Calculated properties

LiBaBi (space group P$\bar{6}$m2) / PBE / density 5.747 g/cm³ / mean distance to the nearest neighbour 3.140 Å / lattice constant a 4.917 Å / lattice constant c 4.874 Å / mean distance from the Bi site to its 3 nearest neighbours 2.839 Å
Zr$_{5}$C$_{2}$N$_{3}$ (space group C2/m) / r2SCAN+rVV10 / density of states within about 0.2 eV of the Fermi level 0.266 states/eV per atom
ordered In$_{0.5}$Ga$_{1.5}$O$_{3}$ (space group R3), under uniaxial strain of +1.2% in the [0001] direction / PET-OMAD-S (machine-learned potential) / volume 10.5 Å³/atom
Hf$_{3}$SiO$_{8}$ (space group Pmm2) / LDA / volume 10.3 Å³/atom
Fe$_{9}$CoPt$_{2}$ (space group P2/m), +3.6% [001]/[010] shear strain / LDA / density of states within about 0.4 eV of the Fermi level 1.038 states/eV per atom / spin polarisation near the Fermi level -31.15 % / largest spin moment on one atom 2.611 μB
MgZnO2 (space group R3m) / r2SCAN / hole mass (harmonic mean over directions) 0.930 m_e
Ba2ZrSnO6 (space group P4/mmm) / PBEsol / calculated band gap 2.32 eV; vs measured: BaZr0.5Sn0.5O3 (alloy, Pm-3m): band gap 4.2 eV (UV-vis diffuse reflectance at room temperature)
silver aluminum telluride (space group Amm2) / PBE+D3(BJ) / volume 26.1 Å³/atom; vs measured: AgAlTe2 (I-42d): volume 29.31 Å³/atom (diffraction)
MgMnTe$_{2}$ (space group P$\bar{4}$m2), under uniaxial strain of -1.2% in the [001] direction / PBE / volume 32.6 Å³/atom
Cd4Se3S (space group Pm-3m), +1% biaxial strain in the (001) plane / PBEsol / calculated band gap 0.00 eV
Cu7Ni (space group Fm-3m) / PBEsol / volume 11.2 Å³/atom
4H-silicon carbide, input structure in space group P63mc / PBE / bulk modulus 214 GPa; vs measured: bulk modulus 220 GPa (4H, 300 K)
HfTi$_{2}$TaSi$_{4}$ (space group Pmmm), at 12 gigapascals / r2SCAN / volume 14.4 Å³/atom
WTiO$_{4}$ (space group I$\bar{4}$m2), at 5 gigapascals / PBEsol / lattice constant a 3.882 Å / lattice constant c 8.381 Å / density 7.776 g/cm³ / mean distance to the nearest neighbour 1.941 Å
KLaTi$_{2}$O$_{6}$ (space group Amm2), at 8 gigapascals / PBE / lattice constant a 7.796 Å / lattice constant b 5.483 Å / lattice constant c 5.483 Å / density 5.240 g/cm³ / mean distance to the nearest neighbour 2.087 Å / shortest distance from O to its first shell of neighbours 1.893 Å
HgZnSSe (space group P4/mmm) / r2SCAN / density 7.765 g/cm³ / mean distance to the nearest neighbour 2.712 Å / lattice constant a 3.835 Å / lattice constant c 5.482 Å / mean distance from the Hg site to its 6 nearest neighbours 2.721 Å
KCoZrF$_{7}$ (space group Cmcm) / PBE+U / calculated gap between filled and empty bands at the mesh's k-points, which can be wider than the band gap (0 if under 0.1 eV) 3.28 eV
TlGaSeTe (space group Fmmm) / PBE / hole mass (harmonic mean over directions) 0.508 m_e
cadmium telluride / LDA / calculated band gap 0.49 eV; vs measured: band gap 1.44 eV (β, 300 K)
Ag2ZnSnTe4 (space group I-4) / PBEsol / volume 31.2 Å³/atom
GeSi$_{5}$ (space group Pmma), under uniaxial strain of -2.4% in the [010] direction / GFN1-xTB (tight binding) / volume 22.1 Å³/atom
MgZn2O3 (space group F222) / SevenNet-0 (machine-learned potential) / volume 12.4 Å³/atom
FeNbSe$_{4}$ (space group P$\bar{6}$m2), under uniaxial strain of +1.5% in the [11$\bar{2}$0] direction / rev-vdW-DF2 / net magnetic moment 0.24 μB/atom
indium bismuthide (space group Immm), under uniaxial strain of -0.5% in the [100] direction / PBEsol / calculated band gap 0.00 eV
calcium selenogallate (space group I$\bar{4}$) / PW91 / formation energy -1.03 eV/atom
MgSi$_{3}$ (space group P$\bar{6}$m2) / PBEsol (remark: doubtful: it includes the strain energy of another functional's geometry) / formation energy 0.30 eV/atom
Mo$_{2}$V$_{2}$S$_{7}$Se (space group Pm), under uniaxial strain of -3% in the [001] direction / LDA / net magnetic moment 0.00 μB/atom
Cu$_{2}$GaAlO$_{4}$ (space group C2/m), -1.5% biaxial (001) strain at constant perpendicular cell length / PBE (remark: doubtful) / mean in-plane stress, positive in tension -7.423 GPa
Zn2Si2S3Te3 (space group C2/m), +4.5% shear strain between [001] and [010] / PBE / calculated band gap 0.00 eV
cadmium pyroniobate (space group Fd$\bar{3}$m) / PBEsol / formation energy -2.19 eV/atom
Ru3ZnN (space group Pm-3m) / PET-OMat-S (machine-learned potential) / shear modulus (Hill average) 117.6 GPa / Young's modulus (Hill average) 303.0 GPa / elastic constant C11 429.4 GPa / elastic constant C12 143.1 GPa / elastic constant C44 103.1 GPa / Poisson's ratio (Hill average) 0.288
ordered Mg$_{0.2}$Cd$_{0.8}$Se (space group I$\bar{4}$m2), under uniaxial strain of +1% in the [110] direction / PET-OMAD-S (machine-learned potential) / volume 27.8 Å³/atom